DFT-PBEsol predicts that AuCuO (P21/m, monoclinic) (+1% biaxial strain in the (100) plane, other dimensions held) (remark: doubtful: two programs disagree under PBEsol) has an energy relative to the unstrained cell of 1.914 meV/atom. DFT-HSE06 predicts that 36H-SiC (-0.75% biaxial strain in the (0001) plane) has a volume of 10.1 Å³/atom. When unstrained SiC (P3m1) is measured, the volume is 10.33 Å³/atom (diffraction). DFT-PBEsol predicts that ThMn2Si2 (I4/mmm, tetragonal) (spins up-up-down) has a density of states within about 0.4 eV of the Fermi level of 0.656 states/eV per atom, a spin polarisation near the Fermi level of -8.16 %, a largest spin moment on one atom of 1.654 μB and an energy relative to the parallel start of -17.37 meV per Mn atom. When ThMn2Si2 (tetragonal, I4/mmm) is measured, the ordered moment is 1.75 μB (for Mn). WC predicts that Cu2Se (Cmcm, orthorhombic) has a density of states within about 0.2 eV of the Fermi level of 0.071 states/eV per atom. DFT-HSE06 gives ScFe6Ge4 (R-3m) (spins parallel) a calculated band gap of 0.00 eV. DFT-PBEsol predicts that Mn3ZnGe2 (P6/mmm, hexagonal) has a Poisson's ratio (Hill average) of 0.205, a longitudinal speed of sound in a polycrystal of 5.146 km/s, a transverse speed of sound in a polycrystal of 3.133 km/s and an elastic Debye temperature of 424.1 K. CHGNet 0.3.0 (machine-learned potential) predicts that MgBe2Zn2S5 (R3m, rhombohedral) (R3m order with 20% unlike pairs) has a volume of 18.4 Å³/atom. DFT-PBEsol gives RbNa2P (R3m, rhombohedral) a bulk modulus of 16 GPa. r²SCAN+rVV10 predicts that HfSn2SSe5 (P3m1, trigonal) (+1.5% uniaxial strain along [1-100]) has a mean electron effective mass of 0.42 m_e. DFT-r2SCAN gives tetragonal AgGaS2 (+0.8% biaxial strain in the (100) plane) a calculated band gap of 1.52 eV. In experiments on unstrained AgGaS2 (chalcopyrite, I-42d), the band gap is 2.7 eV (298 K). SevenNet-0 (machine-learned potential) gives PbMg2As2O8 (R-3, rhombohedral) a volume of 13.0 Å³/atom. PET-OMat-S (machine-learned potential) predicts that MgPd4Zn2Ga (Cmmm, orthorhombic) has a volume of 14.9 Å³/atom. DFT-PBEsol gives UAu2 (Cmmm, orthorhombic) (+1% biaxial strain in the (001) plane) a longest distance from Au to its first shell of neighbours of 3.155 Å and a strain normal to the (001) plane of -0.812 %. DFT-PBEsol gives TiHf2NbO8 (Cm) (+2.4% uniaxial strain along [001], other dimensions held) (remark: doubtful: the average over energy may be far from the value at the Fermi level itself, and can even change the other way) a density of states within about 0.4 eV of the Fermi level of 0.572 states/eV per atom. DFT-HSE06 gives KBiSeTe (R3m, rhombohedral) a formation energy of -0.76 eV/atom. AM05 predicts that CaBi2HfO6 (P-6m2) has a calculated smallest direct gap of 0.779 eV. HSE03 gives H6NiO3F3 (R3m, rhombohedral) a largest spin moment on one atom of 1.120 μB. DFT-PBEsol gives FeCoNi2 (Imm2, orthorhombic) a net magnetic moment of 1.35 μB/atom. DFT-PBEsol predicts that NaFeF3 (Cmcm, orthorhombic) (-2% uniaxial strain along [010]) has a longest distance from Fe to its first shell of neighbours of 2.085 Å and a mean transverse strain of 0.783 %. DFT-r2SCAN predicts that CsCd4Bi3 (P4/mmm, tetragonal) (-1.2% uniaxial strain along [110]) has a lattice constant a of 4.833 Å, a lattice constant c of 11.73 Å, a density of 7.334 g/cm³, a mean distance to the nearest neighbour of 3.115 Å, a shortest distance from Cd to its first shell of neighbours of 2.963 Å and a longest distance from Cd to its first shell of neighbours of 3.872 Å. DFT-PBEsol predicts that Cs2UO4 (I4/mmm) (+0.75% biaxial strain in the (001) plane) has a lowest optical phonon at the zone centre (negative if imaginary) of 63.88 cm⁻¹, a mean electronic relative permittivity of 4.127, a long-wavelength refractive index (mean over directions) of 2.031 and a birefringence (extraordinary less ordinary index) of -0.234. BEEF-vdW predicts that CSe2 (Pbcn, orthorhombic) has a calculated smallest direct gap of 2.457 eV. vdW-DF3-opt1 predicts that Pb2Sn2SeTe3 (C2/m, monoclinic) (remark: doubtful: it includes the strain energy of another functional's geometry) has a formation energy of -0.38 eV/atom. DFT (LDA) gives Mn2Cu2N (P4/mmm, tetragonal) a density of states within about 0.2 eV of the Fermi level of 0.734 states/eV per atom, a spin polarisation near the Fermi level of -12.30 % and a largest spin moment on one atom of 3.516 μB.